crystal  space group  system  theory  remark  highest zone-center phonon [cm-1]  measured
SnGe5N8  F-43m, cubic  biaxially strained by +0.8% in the (001) plane  PBEsol  without LO-TO splitting  869  -
Cs2MgI4  I4/mmm, tetragonal  -  PET-MAD-S 1.6 (machine-learned potential)  without LO-TO splitting  177  -
hexagonal magnesium boron nitride  -  biaxially strained by -0.5% in the (11-20) plane  PBEsol  without LO-TO splitting  1816  -
SC16 gallium(III) arsenide  -  under uniaxial strain of +1% in the [001] direction  SevenNet-l3i5 (machine-learned potential)  without LO-TO splitting  212  unstrained GaAs (F-43m): highest zone-centre phonon 268.2 cm⁻¹ (far-infrared ellipsometry)
V2CuSi  P4/mmm, tetragonal  -  PET-OMat-S (machine-learned potential)  without LO-TO splitting  347  -
Li2Zn2AsP  Cm  +2.4% uniaxial strain along [100], other dimensions held  r2SCAN  without LO-TO splitting  342  -
Fr2CsH3  I4/mmm, tetragonal  using the Fr2RbH3 cell parameters  PBEsol  without LO-TO splitting  623  -
SnGeP2  I-42d  -  PBEsol  without LO-TO splitting  349  -